First-principles data

monoclinic barium orthotitanate, Na on the Ba site (6-fold site), 1/8 substitution by DFT-PBEsol -> calculated widest DOS gap near the Fermi level EF 3.833 eV, calculated E_gap (HOMO-LUMO) 0.255 eV
IrSn4 (Ccce, no. 68) by DFT (r2SCAN) -> cell volume per atom 23.2 Å³ per atom [experiment: IrSn4 (I41/acd): volume = 22.66 Å³/atom (diffraction)]
Ba5Sr4 (I4/mmm) by DFT (r2SCAN) -> a-axis lattice constant 14.77 Å, c 5.016 Å, mass density 3.148 g cm⁻³, mean NN distance 4.261 Å, minimum interatomic distance 4.232 Å
Mg3Ru (I4/mmm, no. 139), neutral Ru antisite on the Mg site (site 2 of 3), ruthenium-rich, 32 atoms/cell by DFT (r2SCAN) -> defect formation enthalpy ΔHf 1.01 eV
Sr4Ga3Ge (Pmm2, no. 25), neutral interstitial O, supercell size: 32 atoms, reference: pure elements by DFT (r2SCAN) -> defect formation enthalpy ΔHf -4.56 eV
(110)-oriented ordered Zr0.2Ti0.8Fe surface (P4/mmm, no. 123), 6.3 Å slab by DFT (r2SCAN) (remark: doubtful) -> magnetic moment 0.39 μ_B/atom
(100)-oriented YRh2Zn2 surface (P4/mbm, no. 127), 14.4 Å slab by PET-MAD-S 1.6 (machine-learned potential) -> surface energy 1.82 J/m²
CsLiPbSe2 (C2/m), (100) surface, 7.6 Å film by HSE03+SOC -> calculated minimum direct band gap 2.021 eV
Na2LiNb3Rh3In3 (Imm2, no. 44) by DFT (r2SCAN) -> calculated band gap 0.72 eV
MgCu3Zn9 (P-1), neutral Zn vacancy (12-fold site), 26-atom cell, from the pure elements by N12 (remark: doubtful: it includes the strain energy of another functional's geometry) -> defect formation enthalpy ΔHf 0.80 eV
Ca3Mg7In4 (P-1, no. 2), Y on the Ca site (18-fold site), 1/6 substitution by r2SCAN+D3(BJ) -> electronic density of states near the Fermi level (within about 0.4 eV) 0.420 states/eV per atom
La3Co3Bi (P63/m, no. 176) by hybrid DFT (HSE06) (remark: doubtful) -> magnetic moment 0.47 μ_B/atom